Benchmark for Gd(OH)3 (P63/m)

Net moment: calculated: r²SCAN 0 μB/atom; r2SCAN+rVV10 0 μB/atom; GGA-PBE 1 μB/atom | expt.: 0.9986 μB (saturation moment per atom, powder, in a saturating field, 2 K, SQUID magnetisation)
Lattice constant a: calculated: GGA-PBE 6.415 Å | expt.: 6.3 Å (hexagonal); 6.345 Å; 6.329 Å (hexagonal)
Lattice constant c: calculated: GGA-PBE 3.621 Å | expt.: 3.61 Å (hexagonal); 3.631 Å (hexagonal); 3.63 Å